DFT-PBEsol gives rhombohedral Ga4 N3 P1 (space group R3m) a mean atomic volume of 13.3 Å³/atom.
Stillinger-Weber (force field) predicts that rhombohedral ordered CdS0.6Se0.2Te0.2 (space group R3m) has a mean atomic volume of 27.0 Å³/atom.
vdW-DF3-opt2 predicts that tetragonal Hf1 Zn3 (space group P4/mmm) has a mean atomic volume of 15.7 Å³/atom.
mBEEF predicts that B2NP (space group P-4m2) has a mean atomic volume of 8.5 Å³/atom.
When unstrained MgO (Fm-3m) is measured, the volume is 9.35 Å³/atom (300 K, diffraction). WC predicts that rock-salt magnesium oxide (+1.5% uniaxial strain along [111]) has a mean atomic volume of 9.5 Å³/atom.
DFT-r2SCAN gives monoclinic KGaS2 (potassium thiogallate) (space group C2/c) a mean atomic volume of 27.1 Å³/atom.
In the lab, KYS2 (R-3m) shows a volume of 25.54 Å³/atom (293 K, diffraction). PET-MAD-S 1.6+D3(BJ) (machine-learned potential) gives KYS2 (space group P-3m1) a mean atomic volume of 25.8 Å³/atom.
mBEEF gives rhombohedral In1 La1 Te2 (space group R3m) (+1% uniaxial strain along [11-20]) a mean atomic volume of 38.8 Å³/atom.
DFT-PBEsol gives tetragonal Ag1 Pd1 Zr1 (space group P4/nmm) a mean atomic volume of 17.7 Å³/atom.
DFT-r2SCAN predicts that orthorhombic Ag1 As1 Cu2 S4 (space group Pmn2_1) has a mean atomic volume of 19.5 Å³/atom.
SevenNet-l3i5 (machine-learned potential) gives MnIr2 (space group Cmmm) (+1.2% uniaxial strain along [010]) a mean atomic volume of 13.5 Å³/atom.
In experiments on Mo2N (I41/amd), the volume is 11.76 Å³/atom (diffraction). SevenNet-0 (machine-learned potential) predicts that Mo2N (space group Pnnm) has a mean atomic volume of 12.2 Å³/atom.